Q: What does vdW-DF2 give for orthorhombic silica (SiO2) (Pna21) (+3% (001) biaxial strain)?
A: The m_h* (harmonic average over directions) is 2.598 m_0, the elastic strain energy is 5.622 meV/atom and the mean in-plane normal stress in the tension-positive convention is 2.039 GPa.

Task: estimate the PBE+U result for cubic O6RhSr2V (Fm-3m).
Answer: net magnetic moment μ 0.00 Bohr magnetons per atom

Q: What does PBEsol give for hexagonal protactinium nitride (PaN) (P63/mmc)?
A: The transverse elastic wave velocity in the polycrystal is 2.157 km/s and the Debye temperature Θ_D from the average sound velocity is 294.0 K.

As measured, SnO2 (rutile, P42/mnm) has a formation enthalpy of -138.8 kcal/mol.
Q: What does PBE give for α-PbO2-type tin dioxide?
A: The formation energy from the elements is -1.62 eV atom⁻¹.

Q: What does PET-MAD-S 1.6 (machine-learned potential) give for cubic AgAlLi2 (Fm-3m)?
A: The bulk modulus is 41 GPa.

Task: estimate the PBE result for tetragonal Fe4Ge7V4 (I4/mmm).
Answer: average volume per atom 13.6 Å3/atom

Task: estimate the optB88-vdW result for Sr2TiTaO6 (P4/mmm).
Answer: mean density of states in a window of roughly ±0.2 eV centred on E_F 0.202 states/eV per atom

In experiments on BN (hexagonal layered, P63/mmc), the smallest direct gap is 6.36 eV (film, 300 K, photocurrent excitation spectroscopy).
Q: What does PBE give for w-BN (P63mc)?
A: The calculated minimum direct band gap is 8.214 eV.

Q: What does PBE give for orthorhombic Ge6La3Ni (Cmcm)?
A: The formation energy from the elements is -0.69 eV atom⁻¹.

Task: estimate the SevenNet-0 (machine-learned potential) result for tetragonal Au3Co3Fe2 (P-4m2).
Answer: c11 165.2 GPa, c12 186.2 GPa, c13 125.8 GPa, c33 194.8 GPa and c44 33.04 GPa

Task: estimate the PBEsol result for monoclinic ordered W0.5Mo0.5O3 (Pm) (+3% equibiaxial strain in (001), other strain components zero).
Answer: calculated minimum direct band gap 2.559 eV

Task: estimate the HSE06 result for orthorhombic BrCsI5RbSn (Imm2).
Answer: calculated bandgap 0.81 eV

Task: estimate the MACE-MPA-0 (machine-learned potential) result for tetragonal Fe2Ni9Pt (P4/mmm).
Answer: average volume per atom 11.5 Å3/atom

Q: What does PBE+D3(BJ) give for trigonal ordered Hf0.8Zr0.2S0.4Se1.6 (P-3m1) (at p = 6 GPa)?
A: The a-axis lattice constant is 3.587 Å, the c-axis lattice parameter is 28.37 Å, the density is 7.888 g/cm^3, the mean NN distance is 2.598 Å, the shortest S–neighbor distance in the first coordination shell is 2.507 Å and the d_max from S to its first coordination shell is 2.507 Å.

Task: estimate the SCAN result for trigonal lanthanum yttrium oxide (LaYO3) (P3m1).
Answer: calculated bandgap 4.47 eV

When Al2O3 (α, R-3c) is measured, the band gap is 8.7 eV (single crystal).
Task: estimate the r2SCAN result for rhombohedral alumina (Al2O3) (R-3).
Answer: calculated minimum direct band gap 6.692 eV

Q: What does BLYP give for monoclinic Au2CuSn3 (C2/m)?
A: The mean density of states in a window of roughly ±0.4 eV centred on E_F is 0.414 states/eV per atom.

Task: estimate the PBE result for tetragonal InMoS8SnY (I-4m2) (at p = 4.5 GPa) (remark: doubtful).
Answer: mean density of states in a window of roughly ±0.4 eV centred on E_F 0.134 states/eV per atom

Q: What does BLYP give for γ′-Co3Ta (+0.75% (110) biaxial strain)?
A: The mean density of states in a window of roughly ±0.2 eV centred on E_F is 1.048 states/eV per atom, the Fermi-surface average of v_F is 2.430 10⁵ m/s, the elastic strain energy is 1.905 meV/atom and the mean in-plane normal stress in the tension-positive convention is 3.174 GPa.

Task: estimate the PBE result for La2Co12P7 (P-6).
Answer: formation energy from the elements -0.74 eV atom⁻¹

Q: What does vdW-DF-cx give for Ba3Mo2O7 (I4/mmm) (-2% biaxial strain in the (110) plane)?
A: The mean density of states in a window of roughly ±0.4 eV centred on E_F is 0.359 states/eV per atom, the elastic strain energy is 10.53 meV/atom and the mean in-plane normal stress in the tension-positive convention is -6.129 GPa.

Task: estimate the PBEsol result for orthorhombic AuPb2S4Sb (Pmmm) (at p = 1.5 GPa).
Answer: average volume per atom 22.4 Å3/atom

Q: What does PBEsol give for PdCuAuSn (Pmm2) (-3.6% biaxial strain in the (100) plane, other dimensions held)?
A: The mean density of states in a window of roughly ±0.2 eV centred on E_F is 0.328 states/eV per atom, the elastic strain energy is 46.68 meV/atom and the mean in-plane normal stress in the tension-positive convention is -14.01 GPa.

Q: What does PBE give for trigonal C5Si3Ti2 (P3m1) (+1% [0001] uniaxial strain) (remark: doubtful: it includes the strain energy of another functional's geometry)?
A: The elastic strain energy is -0.690 meV/atom.